Calculated properties

formula, space group, system, method, calculated bandgap energy [eV], experimental value
PbHgSSe, "Cm, monoclinic", -, HSE06 hybrid DFT, 0.55, -
Cu-Au-Sn compound Cu5Au5Sn2, "P2, monoclinic", external pressure of 5 GPa, DFT (PBEsol), 0.00, -
Sr2Ag2PSb, "P-6m2, hexagonal", external pressure of 2 GPa, HSE06 hybrid DFT, 0.41, -
ilmenite CdSnO3, -, under uniaxial strain of +1.2% in the [1-100] direction, evGW@r2SCAN, 2.98, "unstrained CdSnO3 (ilmenite, R-3): band gap = 3.07 eV"
UAs (uranium arsenide), "P63/mmc, hexagonal", starting from the wurtzite structure, DFT-LDA, 0.00, "UAs (Fm-3m): band gap = 0 eV (a metal, no gap)"
C12H12CrO6, "R3, rhombohedral", external pressure of 0.5 GPa, RS-DDH, 5.82, -
CdZn3Te4, I-42m, -, vdW-DF3-opt1, 0.98, -
TaVN2 (tantalum vanadium nitride), "P-3m1, trigonal", -, AM05, 0.00, -
In2TiSe3 (indium titanium selenide), "P21/m, monoclinic", cell parameters taken from In2HfSe3, HSE06 hybrid DFT, 0.37, -
Zr2CoNi3Ge3 (zirconium cobalt nickel germanide), "Amm2, orthorhombic", "ε_biax = +2% in the (001) plane, all other strains zero", HSE06 hybrid DFT, 0.00, -
C8H8N4O2, "P21/c, monoclinic", -, DD-RSH-CAM, 7.47, -
Hf3TiTa4Si4 (hafnium titanium tantalum silicide), "Amm2, orthorhombic", "-3% strain along [010], no Poisson relaxation", HSE06 hybrid DFT, 0.00, -
HfPt2S2Se4, "P3m1, trigonal", "biaxial ε∥ = -0.8%, (0001) plane", HSE06+D3, 0.82, -
Mg2Sc6O (magnesium scandium oxide), "Fm-3m, cubic", "biaxial ε∥ = -3.6%, (001) plane", DFT-LDA, 0.00, -
Hf2ZrSiSe8, "P-42m, tetragonal", -, vdW-DF-cx, 0.26, -
C6H5NS3, P21/m, at 1 GPa, rVV10, 1.03, -
CrB-type YSi, -, strained +1.5% in shear between [001] and [010], r2SCAN meta-GGA, 0.00, "unstrained YSi (Cmcm): band gap = 0 eV (metallic, no gap)"
Gd2CN2O2, "P-3m1, trigonal", "biaxial ε∥ = +1.5%, (0001) plane", DD-RSH-CAM, 5.74, -
InCl3 (indium chloride), -, "isolated sheet, cell parameters taken from InBr3", HSEsol, 4.71, -
Ti2TaV3C4 (titanium tantalum vanadium carbide), "P-3m1, trigonal", external pressure of 4 GPa, mBEEF, 0.00, -
cristobalite-type GeO2, "P41212, tetragonal", -, GW (G0W0@HSE06), 6.97, "GeO2 (rutile, P42/mnm): band gap = 4.68 eV (10 K, optical absorption)"
α-Hf, -, -, WC, 0.00, "band gap = 0 eV (a metal, no gap)"
Ga2AlB2P5, "R3m, rhombohedral", under uniaxial strain of -2% in the [0001] direction, HSE06 hybrid DFT, 1.48, -
Tl2LiTiCl6 (thallium lithium titanium chloride), "P-3m1, trigonal", -, optB88-vdW, 0.00, -